DFT results

- Ti5O9 (P1): r²SCAN+U and HSE06 static ε_r 37.8
- Ca2GeN4Sn (Pmn21, No. 31): r²SCAN static ε_r 11.0
- rhombohedral dibismuth tritelluride: r²SCAN and r²SCAN+rVV10 static ε_r 74.1 [observed: static permittivity 360 (rhombohedral layered (tetradymite type), in the basal plane, earlier optical experiment quoted)]
- wurtzite-stannite Cu2HgSe4Si: r²SCAN static ε_r 15.3
- ScNbO4 (scandium orthoniobate) (C2/m, No. 12): r²SCAN static ε_r 21.5
- BiTaO4 (bismuth orthotantalate) (Pnc2, No. 30): r²SCAN static ε_r 44.5 [observed: BiTaO4 (phase not stated): static permittivity 43.5 (ceramic, microwave frequency)]
- Ca2CoWO6 (P21/c): r²SCAN+U and HSE06 static ε_r 19.7
- rutile iron difluoride (P42/mnm, No. 136): r²SCAN+U and HSE06 static ε_r 6.6
- CuMg2O3 (C2/m, No. 12): r²SCAN and HSE06 static ε_r 12.7
- Hf2(CN2)N2 (P-3m1): r²SCAN static ε_r 17.3
- Gd2MoO6 (I41/acd): r²SCAN and HSE06 static ε_r 15.4
- Ba2S8Zr3 (C2/m, No. 12): r²SCAN and r²SCAN+rVV10 static ε_r 20.3
- KLaNaNbO5 (P4/nmm, No. 129): r²SCAN static ε_r 13.8
- BaO10P2V2 (P21/c, No. 14): r²SCAN+U and HSE06 static ε_r 8.8
- Cs2TlVF6 (R-3m): r²SCAN+U and HSE06 static ε_r 11.1
- Hf2MoO6 (P-1, No. 2): r²SCAN+U and HSE06 static ε_r 20.1
- Co4Cu3LaO12 (Im-3, No. 204): r²SCAN+U static ε_r 13.7
- In7IrO8V (F-43m, No. 216): r²SCAN+U and HSE06 static ε_r 18.0
- tetragonal AsCaFFe: r²SCAN and PBEsol+U static ε_r 22.2
- FInSe (C2/m, No. 12): r²SCAN and r²SCAN+rVV10 static ε_r 12.8
- ClH2HoO2 (P21/m, No. 11): r²SCAN and r²SCAN+rVV10 static ε_r 9.5
- Ba3N7P3 (P2/c, No. 13): r²SCAN static ε_r 13.1
- Cs2Ge3O9Ti (P63/m, No. 176): r²SCAN static ε_r 11.8
- CaTeO4 (calcium tellurate) (Pbcn, No. 60): r²SCAN static ε_r 9.1
- CuLaMnSe3 (P21/m, No. 11): r²SCAN and HSE06 static ε_r 20.0
- Sr(H2PO2)2 (C2/c): r²SCAN and r²SCAN+rVV10 static ε_r 4.9
- BaHo2ZnO5 (Pnma): r²SCAN static ε_r 18.6 [observed: static permittivity 17.2 (ceramic, at 9.8 GHz)]
- CrF6GaIn (C2, No. 5): r²SCAN+U and HSE06 static ε_r 10.5
- AgAlSe2 (silver aluminium diselenide) (P-4m2, No. 115): r²SCAN and r²SCAN+rVV10 static ε_r 8.3
- K2AuAsS4 (P21/m): r²SCAN and r²SCAN+rVV10 static ε_r 8.6
- CCl2N2Sr2 (C2/m, No. 12): r²SCAN static ε_r 6.9
- NiCoF4 (Cmmm): r²SCAN+U and HSE06 static ε_r 5.3